Computed values

| Formula | Symmetry | System | experiment | Functional | Result |
|---|---|---|---|---|---|
| orthorhombic Li₃AuS₂ | #72 | - | a = 5.769, b = 11.287, c = 6.281 Å (153 K, diffraction, on the paper's own axes) | PBEsol | unit-cell edge length a 5.747 angstrom; cell length b 11.23 angstrom; lattice parameter c 6.285 angstrom; mass density 4.614 g cm⁻³; average distance from each atom to its closest neighbor 2.408 angstrom; minimum interatomic distance 2.328 angstrom |
| orthorhombic Al₃As₂Sb | #44 | point defect Si_Sb, substitution level 1/5 | - | PBEsol | unit-cell edge length a 4.043 angstrom; cell length b 12.37 angstrom; lattice parameter c 5.869 angstrom; avg. dopant–NN distance (4 neighbors) 2.452 angstrom; ΔV/V (per-atom volumes) -1.641 % |
| 3R-MoS2 | R3m | - | a = 3.16, c = 18.45 Å (rhombohedral), density = 5.0098 g/cm³ (3R, single crystal) | PBE+D3(BJ) | unit-cell edge length a 3.152 angstrom; lattice parameter c 17.96 angstrom; mass density 5.160 g cm⁻³; average distance from each atom to its closest neighbor 2.399 angstrom; average distance from S to its 3 nearest neighbors 2.399 angstrom |
| triclinic Pb₆SeTe₅ | #2 | point defect Sb_Te (site 2 of 3), substitution level 1/10 | - | PBE | unit-cell edge length a 4.563 angstrom; cell length b 7.930 angstrom; lattice parameter c 12.18 angstrom; avg. dopant–NN distance (6 neighbors) 3.180 angstrom; ΔV/V (per-atom volumes) -0.887 % |
| TiPtSe4 | P-3m1 | Ta substituting for Ti, 1 in 4 | - | PBE+D3(BJ) | unit-cell edge length a 3.628 angstrom; lattice parameter c 11.00 angstrom; avg. dopant–NN distance (6 neighbors) 2.603 angstrom; ΔV/V (per-atom volumes) 1.066 % |
| tetragonal NbTe₄ | #124 | - | a = 6.502, c = 6.836 Å (295 K, powder XRD) | PBEsol | unit-cell edge length a 6.487 angstrom; lattice parameter c 6.787 angstrom; mass density 7.015 g cm⁻³; average distance from each atom to its closest neighbor 2.868 angstrom; minimum interatomic distance 2.868 angstrom |
| monoclinic LaScSi₂O₇ | #5 | point defect N_O (site 3 of 4), N doping level: 4.76% | - | r2SCAN | unit-cell edge length a 6.939 angstrom; cell length b 8.854 angstrom; lattice parameter c 4.691 angstrom; d_avg (doped site to nearest atom) 1.707 angstrom; ΔV/V (per-atom volumes) 0.922 % |
| trigonal PtNiTe₂ | #164 | - | - | PBE | unit-cell edge length a 4.173 angstrom; lattice parameter c 5.421 angstrom; mass density 10.34 g cm⁻³; average distance from each atom to its closest neighbor 2.717 angstrom; minimum interatomic distance 2.710 angstrom |
| hexagonal GdCl₃ | - | - | a = 7.36, c = 4.11 Å (hexagonal), density = 4.52 g/cm³ (hexagonal, 273 K) | PBEsol | unit-cell edge length a 7.319 angstrom; lattice parameter c 4.045 angstrom; mass density 4.666 g cm⁻³; average distance from each atom to its closest neighbor 2.790 angstrom; minimum interatomic distance 2.790 angstrom |
| monoclinic HfTi₃Si₈ | #5 | point defect Zn_Si (next to 2 Hf, 6 Si and 4 Ti), substitution level 1/24 | - | PBEsol | unit-cell edge length a 3.561 angstrom; cell length b 13.59 angstrom; lattice parameter c 7.178 angstrom; avg. dopant–NN distance (12 neighbors) 2.769 angstrom; ΔV/V (per-atom volumes) 0.185 % |
| orthorhombic TaVP₂ | #44 | - | - | PBE | unit-cell edge length a 3.229 angstrom; cell length b 3.289 angstrom; lattice parameter c 11.04 angstrom; mass density 8.326 g cm⁻³; average distance from each atom to its closest neighbor 2.442 angstrom; minimum interatomic distance 2.402 angstrom |
| trigonal Sn₂GeSi | #156 | point defect P_Si (next to 4 Sn), substitution level 1/8 | - | r2SCAN | unit-cell edge length a 4.285 angstrom; lattice parameter c 14.12 angstrom; avg. dopant–NN distance (4 neighbors) 2.639 angstrom; ΔV/V (per-atom volumes) 0.261 % |